Computed values

Experiment gives BN (F-43m) a volume of 5.91 Å³/atom (diffraction). At the PBE level, BN (space group F$\bar{4}$3m) shows a mean atomic volume of 6 Å³ per atom.